{"formula": "Mg2CdZnO4", "sg": "C2/m, #12", "xc": "MACE-MPA-0 (machine-learned potential)", "volume [Å³ per atom]": 10.8}
{"formula": "Pb3ZrF10", "sg": "Pmmm, #47", "xc": "LDA", "hole mass (harmonic mean over directions) [m_e]": 1.671}
{"formula": "PtNi3Al4", "sg": "P4/mmm, #123", "case": "+2.4% biaxial strain parallel to (001)", "xc": "PBEsol", "density of states at the Fermi level [states/eV per atom]": 0.396}
{"formula": "ZrSSe", "case": "nanosheet", "xc": "WC", "ionization energy [eV]": 5.76}
{"formula": "CaPbCrNbO6", "sg": "F-43m", "xc": "r2SCAN", "remark": "doubtful: it includes the strain energy of another functional's geometry", "formation energy [eV per atom]": -2.61}
{"formula": "Ba2ZrTiO6", "sg": "P4/mmm", "case": "at 12 GPa", "expt.": "Ba2ZrTiO6 (alloy, Pm-3m) at ambient pressure: band gap 3.3 eV (diffuse reflectance)", "xc": "r2SCAN+SOC", "theoretical band gap [eV]": 2.85}
{"formula": "MnCoB2", "sg": "Amm2, #38", "expt.": "Co0.5Mn0.5B (alloy, Pnma): saturation moment per atom 0.4245 μB (VSM)", "xc": "rSCAN", "magnetic moment [μB per atom]": 0.60}
{"formula": "Cd4PTe2Br", "sg": "Pmm2, #25", "case": "ε_[100] = +2.4%, uniaxial", "xc": "HSE03", "theoretical band gap [eV]": 0.92}
{"formula": "InAu3O2", "sg": "Pmma, #51", "case": "uniaxial strain ∥ [001]: +2.25%, transverse dimensions constant", "xc": "SCAN", "density of states within about 0.4 eV of the Fermi level [states/eV per atom]": 0.166}
{"formula": "Ba2ZrSnO6", "sg": "Fm-3m, #225", "expt.": "BaZr0.5Sn0.5O3 (alloy, Pm-3m): band gap 4.2 eV (UV-vis diffuse reflectance at room temperature)", "xc": "SCAN", "theoretical band gap [eV]": 4.80}
{"formula": "VNbC2", "sg": "P-6m2", "xc": "rSCAN", "remark": "doubtful: it includes the strain energy of another functional's geometry", "formation energy [eV per atom]": -0.49}
{"formula": "CoNiO4", "case": "nanosheet", "xc": "r2SCAN", "magnetic moment [μB per atom]": 0.17}
{"formula": "Ga3PAs2", "sg": "Imm2, #44", "xc": "PET-MAD-S 1.6 (machine-learned potential)", "shear modulus (Hill average) [GPa]": 42.86, "Young's modulus (Hill average) [GPa]": 106.0}
{"formula": "Ni5Zn2Al3", "sg": "P4/mmm, #123", "xc": "PBE", "volume [Å³ per atom]": 12.1}
{"formula": "YScAlN3", "sg": "C2/m", "case": "-1.2% uniaxial strain along [001]", "xc": "MACE-MPA-0 (machine-learned potential)", "energy relative to the unstrained cell [meV/atom]": 1.090, "uniaxial stress, positive in tension [GPa]": -2.570}
{"formula": "Hf4PdCd", "sg": "C2/m, #12", "case": "ε_[010] = -2%, uniaxial", "xc": "PBE", "longest distance from Cd to its first shell of neighbours [Å]": 3.249, "mean transverse strain [%]": 0.672}
{"formula": "FeCo2Pd", "sg": "C2/m, #12", "xc": "EAM (force field)", "volume [Å³ per atom]": 12.1}
{"formula": "spinel zirconium(IV) nitride", "xc": "GLLB-SC", "electron effective mass [electron masses]": 0.37}
{"formula": "Ta3Nb3C2N4", "sg": "Cm", "xc": "r2SCAN", "volume [Å³ per atom]": 10.8}
{"formula": "K2CuNiF6", "sg": "P4mm, #99", "xc": "PBE+U", "largest spin moment on one atom [μB]": 1.850}
{"formula": "ZnSiN2", "sg": "P3m1", "case": "+0.75% biaxial strain in the (0001) plane", "xc": "GW (G0W0 from PBE)", "theoretical band gap [eV]": 1.45}
{"formula": "ZrSi4C2Ge3", "sg": "R3m", "xc": "r2SCAN", "density of states within about 0.2 eV of the Fermi level [states/eV per atom]": 0.388}
{"formula": "scandium aluminate", "sg": "Cm, #8", "case": "uniaxial strain ∥ [100]: -2.4%, transverse dimensions constant", "xc": "HSE06", "theoretical smallest direct gap [eV]": 5.040}
{"formula": "MoAg", "sg": "Pm-3m, #221", "xc": "LDA", "volume [Å³ per atom]": 15.7}
{"formula": "Li7Sn2", "sg": "Cmmm, #65", "expt.": "volume 17.84 Å³/atom (diffraction)", "xc": "PBE", "volume [Å³ per atom]": 17.7}
{"formula": "SnBiSbTe4", "sg": "I-4m2", "xc": "rSCAN", "remark": "doubtful: it includes the strain energy of another functional's geometry", "formation energy [eV per atom]": -0.09}
{"formula": "AgNiHfO4", "sg": "Imma, #74", "xc": "PBE+U", "largest spin moment on one atom [μB]": 1.690}
{"formula": "Ni2InBi", "sg": "P4mm, #99", "case": "under an applied pressure of 4 GPa", "xc": "r2SCAN", "density of states within about 0.2 eV of the Fermi level [states/eV per atom]": 0.400, "mean Fermi velocity [10⁵ m/s]": 5.553}
{"formula": "MnCoNi6", "sg": "P4/mmm", "case": "+1% uniaxial strain along [001]", "xc": "MEAM (force field)", "volume [Å³ per atom]": 11.2}
{"formula": "VRh2Sn", "sg": "I4/mmm, #139", "case": "+0.5% biaxial strain parallel to (001)", "expt.": "unstrained VRh2Sn (tetragonally distorted Heusler, I4/mmm): a = 4.062, c = 7.291 Å", "xc": "r2SCAN", "lattice constant a [Å]": 4.131, "lattice constant c [Å]": 7.177, "density [g/cm³]": 10.18, "mean distance to the nearest neighbour [Å]": 2.736, "shortest distance from Sn to its first shell of neighbours [Å]": 2.736, "longest distance from Sn to its first shell of neighbours [Å]": 2.921}
{"formula": "Si7Ge", "sg": "P-43m", "xc": "GFN1-xTB (tight binding)", "Vickers hardness (empirical estimate) [GPa]": 6.698, "longitudinal speed of sound in a polycrystal [km/s]": 7.501, "transverse speed of sound in a polycrystal [km/s]": 4.205, "elastic Debye temperature [K]": 495.2}
{"formula": "BaCaV2O6", "sg": "P-6m2", "xc": "PBEsol", "theoretical band gap [eV]": 0.00}